pyrochlore Sn2Ta2O7: calculated and measured properties

Density
- experiment: 8.33 g/cm³ (sukulaite, synthetic)
- calculated, r²SCAN: 7.87 g/cm³
- calculated, r2SCAN+rVV10: 7.93 g/cm³
- calculated, HSEsol: 8.05 g/cm³
- calculated, PBE: 7.659 g/cm³
- calculated, PBEsol: 7.916 g/cm³

Lattice constant a
- experiment: 10.48 Å (diffraction)
- calculated, PBE0: 10.62 Å
- calculated, PBE: 10.72 Å
- calculated, r²SCAN: 10.63 Å
- calculated, optB86b-vdW: 10.66 Å
- calculated, HSE06: 10.62 Å
- calculated, r2SCAN+D3: 10.6 Å
- calculated, r2SCANh: 10.61 Å
- calculated, r2SCAN0: 10.58 Å
- calculated, LDA: 10.51 Å
- calculated, rev-vdW-DF2: 10.67 Å
- calculated, optB88-vdW: 10.69 Å
- calculated, RPBE: 10.8 Å
- calculated, rVV10: 10.76 Å
- calculated, PBEsol: 10.6 Å

Volume
- experiment: 13.04 Å³/atom (diffraction)
- calculated, r²SCAN: 13.65 Å³/atom
- calculated, PBE: 14.01 Å³/atom
- calculated, LDA: 13.2 Å³/atom
- calculated, BLYP: 14.42 Å³/atom
- calculated, HSE06+D3: 13.36 Å³/atom
- calculated, HSE06: 13.6 Å³/atom
- calculated, PBE+D3: 13.77 Å³/atom
- calculated, B3LYP: 14.01 Å³/atom
- calculated, rVV10: 14.16 Å³/atom
- calculated, PBEsol: 13.55 Å³/atom
- calculated, PBE0: 13.63 Å³/atom
- calculated, r2SCANh: 13.57 Å³/atom
- calculated, RPBE: 14.32 Å³/atom
- calculated, revPBE: 14.23 Å³/atom